Calculations on orthorhombic FePtNi2 in Pmma (-2.4% uniaxial strain along [100]) with EAM (force field) yield an energy relative to the unstrained structure of 3.387 meV/atom and a uniaxial stress σ (positive in tension) of -4.079 GPa.
In the lab, BaTiO3 (Pm-3m) shows a volume of 12.86 Å³/atom (diffraction). With MS2, we obtain for cubic BaTiO3 in Pm-3m a mean atomic volume of 12.7 A^3/atom.
Experimentally, CrSe (P63/mmc) has an ordered moment of 2.9 μB (powder, for Cr, in the basal plane, neutron diffraction). Calculations on hexagonal CrSe in P63/mmc with WC yield a density of states N(E) averaged over approximately E_F ± 0.2 eV of 0.883 states/eV per atom, a Fermi velocity averaged over the Fermi surface of 2.855 10⁵ m/s and a maximum spin magnetic moment on a single atom of 2.736 Bohr magnetons.
When TiSO5 (Pnma) is measured, a = 10.953, b = 5.152, c = 6.426 Å (298 K, diffraction, on the paper's own axes). When TiSO5 (phase not stated) is measured, the density is 2.96 g/cm³. Calculations on orthorhombic TiSO5 in Pnma with DFT (PBEsol) yield a lattice parameter a of 11.11 Å, a lattice constant b of 5.255 Å, a lattice constant c of 6.588 Å, a crystallographic density D_x of 2.762 g/cm3, a ⟨d_NN⟩ of 1.561 Å and a shortest S nearest-neighbour distance of 1.463 Å.